Computed values

When CoRuSc4 (I422) (at 4 GPa) is calculated with hybrid DFT (HSE06), the atomic volume is 18.5 A^3/atom.
We ran DFT (r2SCAN) on AlNiTi6 (Pm-3) and found that its atomic volume is 15.7 A^3/atom.
When AsB2KO6 (R-3) (at the lattice parameters of KB2SbO6) is calculated with SCAN, the calculated minimum direct energy gap is 3.938 eV.
When Sr2TaNbN2O4 (P4bm) is calculated with DFT (PBEsol), the atomic volume is 13.0 A^3/atom.
When AsIn5Sb4 (R-3m) (at 6 GPa) is calculated with DFT (r2SCAN), the volume change is -8.077 %.
We ran DFT (PBEsol) on Ag2AlHgSc4 (R-3m) and found that its bulk modulus K is 89 GPa.
We ran DFT-LDA on KNaO6Ta2 (Amm2) (remark: doubtful) and found that its CBM effective mass is 0.39 m_e.
When Al3IrScSn2Y2 (Amm2) is calculated with hybrid DFT (HSE06), the ΔE_f is -0.90 eV/atom.
When BeCaHN (P3m1) is calculated with PBEsol+D3(BJ), the atomic volume is 9.7 A^3/atom.
We ran hybrid DFT (HSE06) on S4SeSr5 (C2/m) and found that its lattice parameter along the a axis is 14.28 angstrom, its lattice constant b is 4.302 angstrom, its unit-cell parameter c is 10.55 angstrom, its crystal density is 3.802 g/cm³, its mean nearest-neighbor separation is 3.018 angstrom and its interaxial angle β in the conventional cell is 119.5 deg.
When PoSZr (Pnma) ([100] axis strained by +3%, remaining dimensions unchanged) is calculated with rVV10, the ΔE vs. the undeformed cell is 5.892 meV atom⁻¹ and the axial stress under uniaxial loading (tensile positive) is 2.143 GPa.
We ran DD-r²SCANH+SOC on CF2OS (P21/c) and found that its calculated band gap is 7.11 eV.
We ran DFT (r2SCAN) on LaBiCu2O4 (P-3m1) and found that its CBM effective mass is 0.89 m_e.
When C20H14N2S6 (P21/c) (at 4.5 GPa) is calculated with r²SCAN+D3(BJ), the lattice parameter along the a axis is 11.72 angstrom, the lattice constant b is 4.239 angstrom, the unit-cell parameter c is 17.18 angstrom, the crystal density is 1.928 g/cm³, the mean nearest-neighbor separation is 1.233 angstrom and the minimum first-shell coordination distance d_min of H is 1.078 angstrom. Experiment gives C20H14N2S6 (P21/c) a = 11.984, b = 4.793, c = 18.29 Å (single crystal, 271 K, single-crystal X-ray diffraction, on the paper's own axes).
When Nb3WTi2C6 (P-3m1) is calculated with hybrid DFT (HSE06), the mean density of states in a window of roughly ±0.4 eV centred on E_F is 0.269 states/eV per atom.
We ran DFT (PBEsol) on In3KSb2Te2 (P-4m2) (remark: without LO-TO splitting) and found that its maximum zone-center phonon frequency (no LO-TO splitting) is 181 1/cm.
We ran SevenNet-0 (machine-learned potential) on LiNaTa2O6 (Amm2) and found that its lowest zone-centre optic mode frequency (negative when imaginary) is -179.3 1/cm.
We ran DFT-LDA on CdHgSeTe (Pmm2) (+3% biaxial strain in the (010) plane) and found that its calculated band gap is 0.00 eV.
We ran DFT (PBEsol) on Ba3V2O3S4 (P63) and found that its atomic volume is 21.4 A^3/atom. Measurements on it find a volume of 22.12 Å³/atom (293 K, diffraction).
We ran hybrid DFT (HSE06) on AlCsS2 (C2/c) and found that its calculated minimum direct energy gap is 4.511 eV and its directionally averaged hole effective mass (harmonic mean) is 1.899 m_e.
When NaSrSbCl6 (P312) is calculated with DFT (r2SCAN), the calculated minimum direct energy gap is 3.649 eV.
We ran hybrid DFT (HSE06) on wakefieldite (O4VY) (ε_biax = -2% in the (100) plane) and found that its CBM effective mass is 1.06 m_e.
We ran SevenNet-l3i5 (machine-learned potential) on BiO4S8Sc7 (I4mm) and found that its atomic volume is 17.9 A^3/atom.
We ran hybrid DFT (HSE06) on Al4HgP4Te (R3m) and found that its atomic volume is 22.8 A^3/atom.
When Al6CoCu2Pt (P3m1) is calculated with DFT-LDA (remark: doubtful: it includes the strain energy of another functional's geometry), the ΔE_f is -0.52 eV/atom.
When BaMo2O11Se2 (Cmc21) (ε_biax = +1.5% in the (010) plane) is calculated with optB88-vdW, the atomic volume is 15.9 A^3/atom.
We ran r²SCAN+rVV10 on Mn2GeBr6 (C2/m) and found that its atomic volume is 27.5 A^3/atom.
When MnNi3 (P63/mmc) is calculated with DFT (r2SCAN) (remark: doubtful), the atomic volume is 11.3 A^3/atom. As measured, MnNi3 (Pm-3m) has a volume of 11.60 Å³/atom (diffraction).
We ran DFT (PBEsol) on NpGa6 (P4/mmm) (remark: doubtful: differences from other cells or methods may come from unequal k-meshes, smearings or other settings) and found that its largest local spin magnetic moment μ_spin is 4.795 μ_B.
When AlB2-type B2Cr (P6/mmm) is calculated with RPA@PBEsol (remark: doubtful: it includes the strain energy of another functional's geometry), the ΔE_f is -0.32 eV/atom. In the lab, it shows a formation enthalpy of -125.5 kJ/mol (hexagonal, 298 K).
When AlSnTi4 (P-6m2) is calculated with DFT-LDA, the ΔE_f is -0.37 eV/atom.
We ran hybrid DFT (HSE06) on tetragonal BMo (at 4 GPa) and found that its mean density of states in a window of roughly ±0.2 eV centred on E_F is 0.266 states/eV per atom.